Calculated properties

We ran PET-MAD-S 1.6 (machine-learned potential) on the (100) surface plane of tetragonal Ag₂Cu (P4/nmm) (slab thickness = 9.9 Å) and found that its E_surf is 1.21 J/m2.

When monoclinic Sr₃PbZr₄Se₁₂ (Pm) is calculated with PBEsol, the volume per atom is 24.9 A^3/atom.

We ran HSE06 on an Au substitutional on Pt in tetragonal YPtCuGa₂ (P4/nmm) (1-in-6 replacement) and found that its N(E) within ~0.4 eV of EF is 0.395 states/eV per atom.

We ran HSE06 on the (11-20) surface plane of rhombohedral BaReF₆ (R-3m) (slab thickness = 11.2 Å) and found that its calculated band gap is 3.59 eV.

We ran MACE-MPA-0 (machine-learned potential) on monoclinic SrAl₄O₇ (C2/c) and found that its formation enthalpy is -3.22 eV atom⁻¹.

We ran MS1 on a Co substitutional on Li in tetragonal LiCa₂NTe (P4/mmm) (1-in-6 replacement) and found that its total spin magnetic moment of the cell is 2.035 μ_B and its maximum site-projected spin moment is 1.822 μ_B.

We ran PET-OMat-S+D3(BJ) (machine-learned potential) on the neutral N self-interstitial in orthorhombic GaAlBN₃ (Cmc2₁) (pure-element reservoirs, 24-atom supercell) and found that its ΔEf is 2.25 eV.

We ran HSE06 on monoclinic Ag₂HgGeSe₃Te (Cm) and found that its calculated largest energy gap near the Fermi level is 0.422 eV and its calculated E_gap (HOMO-LUMO) is 0.422 eV.

We ran r2SCAN on rhombohedral MgCdSeTe (R3m) and found that its hole effective mass (harmonic mean over directions) is 0.316 m_0.

We ran r2SCAN on the (10-10) surface plane of trigonal TaMoAs₂ (P-3m1) (slab thickness = 11.5 Å) and found that its N(E) within ~0.2 eV of EF is 0.512 states/eV per atom.

When a neutral S vacancy (site 3 of 4) in monoclinic Hf₃VS₈ (P2/m) (pure-element reservoirs, 24-atom supercell) is calculated with r2SCAN (remark: doubtful: it includes the strain energy of another functional's geometry), the ΔEf is 3.80 eV.

When TiRh2 (Cmmm) is calculated with rev-vdW-DF2 (remark: doubtful: it includes the strain energy of another functional's geometry), the formation enthalpy is -0.72 eV atom⁻¹.

We ran r2SCAN on monoclinic B₈P₂As₂BiSb₃ (Pm) and found that its formation enthalpy is 0.22 eV atom⁻¹.

When monoclinic KMnF₃ (P2₁/m) is calculated with PET-OMat-S (machine-learned potential) (remark: not the ground state), the volume per atom is 15.4 A^3/atom. In the lab, KMnF3 (Pm-3m) shows a volume of 14.70 Å³/atom (298 K, diffraction).

When neutral antisite Sn on the Te sublattice (site 4 of 5) in trigonal Zr₄SnSe₅Te₅ (P3m1) (pure-element reservoirs, 45-atom supercell) is calculated with rVV10, the ΔEf is 2.19 eV.

We ran r²SCAN+D3(BJ) on a B substitutional on Li in ilmenite-type LiNbO₃ (R-3) (doped with 25% boron) (remark: doubtful: the cells may differ in a second way, such as a distortion that only some of them made, so their differences needn't come from the stated change) and found that its calculated largest energy gap near the Fermi level is 2.493 eV and its calculated E_gap (HOMO-LUMO) is 1.002 eV. Experimentally, undoped LiNbO3 (R3c) has a band gap of 4.0 eV (approximate).

When neutral antisite Hf on the Pt sublattice (site 2 of 3) in tetragonal Ca₂HfPt₄Ga₃ (P-4m2) (pure-element reservoirs, 30-atom supercell) is calculated with HSE06 (remark: doubtful: it includes the strain energy of another functional's geometry), the ΔEf is 2.17 eV.

When the (0001) surface plane of rhombohedral Ti₂TaMo₂ (R-3m) (slab thickness = 9.2 Å) is calculated with SCAN+rVV10, the E_surf is 2.71 J/m2.

We ran PBEsol on rhombohedral Ba₂Pd₆GaAl (R-3) and found that its K0 is 78 GPa.

When monoclinic Hf₇TiSn₄ (C2/m) is calculated with optB88-vdW (remark: doubtful: it includes the strain energy of another functional's geometry), the E_mix (ref. Ti₂Sn and Hf₂Sn, both P63/mmc) is 21.29 meV/atom.

When neutral antisite vanadium on the Cu sublattice in cubic V₆RhCu (Pm-3) (periodic cell with 32 atoms) is calculated with r2SCAN, the N(E) within ~0.4 eV of EF is 0.944 states/eV per atom.

We ran r²SCAN+SOC on a Ru substitutional on Nb in A15 Nb₃Pt (1-in-24 replacement) and found that its N(E) within ~0.4 eV of EF is 0.985 states/eV per atom.

We ran r2SCAN on the (001) surface of SrMnZrN3 (P21/m) (14.6 Å film) and found that its calculated band gap is 0.00 eV.

When a Ni substitutional on Fe in orthorhombic RbFeS₂ (Immm) (1-in-8 replacement) is calculated with DSH, the calculated E_gap (HOMO-LUMO) is 1.505 eV, the total spin magnetic moment of the cell is 2 μ_B and the maximum site-projected spin moment is 4.113 μ_B.

When monoclinic Cu₃AgCd₂Sn₂Se₈ (C2) is calculated with B1WC (remark: doubtful: it includes the strain energy of another functional's geometry), the E_mix (ref. Cu₂CdSnSe₄ and Ag₂CdSnSe₄, both I-42m) is 2.965 meV/atom.

When rhombohedral Co₄Ga₃Sn (R-3m) is calculated with r²SCAN+rVV10, the N(E) within ~0.4 eV of EF is 0.412 states/eV per atom, the spin polarisation in the vicinity of the Fermi level is 8.52 % and the maximum site-projected spin moment is 0.837 μ_B.

When a neutral Li vacancy (site 4 of 4) in monoclinic Li₄NbFe₃O₁₂ (P2) (pure-element reservoirs, 40-atom supercell) is calculated with r2SCAN (remark: not the ground state), the ΔEf is 5.19 eV.

When the (100) surface plane of tetragonal Al₂BP₂As (I-4m2) (slab thickness = 9.1 Å) is calculated with r²SCAN+D4+SOC (remark: doubtful: the gap is so narrow that the bands may be crossed or inverted), the calculated smallest direct gap is 0.750 eV.

We ran r²SCAN+rVV10 on the (100) surface plane of tetragonal Sc₄Ge₂O (I4/mmm) (slab thickness = 10.3 Å) and found that its E_surf is 1.45 J/m2.

We ran HSE06 on tetragonal Ti₄NO (I4₁md) and found that its N(E) within ~0.4 eV of EF is 0.392 states/eV per atom.

We ran r2SCAN on tetragonal NaGaO₂ (I-42d) and found that its median optical transition energy is 10.07 eV.

When monoclinic In₂GaAl₅As₈ (Pm) is calculated with HLE17, the calculated largest energy gap near the Fermi level is 1.172 eV and the calculated E_gap (HOMO-LUMO) is 1.172 eV.